1. AlW₇ (P2/m): GFN1-xTB (tight binding) G_Hill 104.7 GPa, modulus of elasticity (Hill average) 277.1 GPa, Poisson's ratio (Voigt–Reuss–Hill average) 0.323, aggregate compressional wave velocity V_P 4.944 km s⁻¹, transverse elastic wave velocity in the polycrystal 2.528 km s⁻¹, Debye temperature from elastic constants 330.2 K
2. ordered MoS₀.₇₅Se₁.₂₅ (Pm): GFN1-xTB (tight binding) (remark: doubtful: it relaxed to a cell whose proportions differ from the given one's by over 8%) orientationally averaged effective hole mass (harmonic average) 1.185 m0
3. MgHf₂O₅ (Cmcm), biaxial ε_∥ = +0.5%, (010) plane: GGA-PBEsol (remark: doubtful) orientationally averaged effective hole mass (harmonic average) 1.024 m0
4. W₃ZrS₃Se₅ (P3m1): GFN1-xTB (tight binding) (remark: without LO-TO splitting) maximum zone-center phonon frequency (no LO-TO splitting) 400 cm⁻¹
5. GeHfO₄ (Cmmm): SevenNet-0 (machine-learned potential) volume 11 A^3/atom; vs experimental value: GeHfO4 (I41/a): volume 10.34 Å³/atom (diffraction)
6. In₅AlSb₆ (P3m1): PET-OMAD-S (machine-learned potential) (remark: without LO-TO splitting) maximum zone-center phonon frequency (no LO-TO splitting) 306 cm⁻¹
7. ordered GeS₁.₇₅Se₀.₂₅ (R3m): B3LYP calculated energy gap 1.2 eV
8. RuCu₄Al₁₀ (R3̄m), biaxial ε_∥ = +2.4%, (0001) plane: MACE-MPA-0 (machine-learned potential) volume 17 A^3/atom
9. CdZrO₂Se (P4/mmm): GGA-PBEsol a-axis lattice constant 4.016 Å, c 5.612 Å, mass density 5.771 g/cm^3, mean NN distance 2.334 Å
10. ordered TiSi₀.₅Ge₀.₅ (P6̄m2), biaxial ε_∥ = -1.6%, (0001) plane: GGA-PBEsol volume 17 A^3/atom
11. MgMnTe₂ (P3m1), keeping the MgZnTe₂ lattice: PBE0 total magnetic moment per atom 1.2 Bohr magnetons per atom
12. RbMgNiF₆ (Imma): PBE+U maximum local spin moment 2.330 μB
13. InBAs₂ (R3): PBE+D3(BJ) volume 22 A^3/atom
14. VNbO4 (Cmmm), +1% biaxial strain in the (010) plane: SevenNet-l3i5 (machine-learned potential) volume 12 A^3/atom
15. ZnPbPSb (Pmm2): PET-OMat-S (machine-learned potential) volume 29 A^3/atom
16. β-cobalt: DFT-LDA DOS near E_F (about ±0.2 eV) 1.226 states/eV per atom, average Fermi velocity 3.538 10⁵ m/s, spin polarisation near the Fermi level -57.81 %, maximum local spin moment 1.565 μB, G_Hill 137.9 GPa, modulus of elasticity (Hill average) 355.9 GPa; vs experimental value: Young's modulus 199.7 GPa (β (fcc), 298 K); Co (P63/mmc): shear modulus 75 GPa; Co (cubic close-packed (fcc), nanocrystalline, Fm-3m): ordered moment 1.8 μB (film, 21.6 nm, for Co, 300 K, SQUID magnetometry)
17. PbVO3 (P4mm), +0.8% biaxial strain in the (110) plane: r2SCAN meta-GGA calculated energy gap 0.4 eV
18. Mn6AlSi (Pm-3): SevenNet-l3i5 (machine-learned potential) lowest optical-branch frequency at the BZ center (negative for an imaginary mode) 121.5 cm⁻¹
19. SbSCl (antimony sulfochloride) (Pnma), keeping the SbSBr lattice: DFT-LDA calculated energy gap 1.3 eV
20. epsilon-tantalum nitride (P6̄2m), biaxial ε_∥ = -2%, (0001) plane: GGA-PBEsol calculated energy gap 0.0 eV; vs experimental value: unstrained TaN (ε, hexagonal, P-62m): band gap 0 eV (a metal, no gap)
21. ordered Mg₀.₅Zn₀.₅Sc₂O₄ (F4̄3m), under uniaxial strain of +2.4% in the [001] direction: SevenNet-l3i5 (machine-learned potential) strain energy 3.053 meV per atom, uniaxial tensile stress (negative in compression) 3.397 GPa
22. TiMoTe₄ (P2/m): rev-vdW-DF2 DOS near E_F (about ±0.2 eV) 0.764 states/eV per atom
23. Ga₃P₂As (P3m1), pressure: 4 GPa: HSE06@PBE calculated lowest direct band-gap energy E_dir 2.306 eV
24. ordered In₀.₅Ga₀.₅P (P3m1), biaxial ε_∥ = +1.5%, (0001) plane: PET-OMat-S+D3(BJ) (machine-learned potential) strain energy 4.792 meV per atom, mean in-plane stress (negative in compression) 2.205 GPa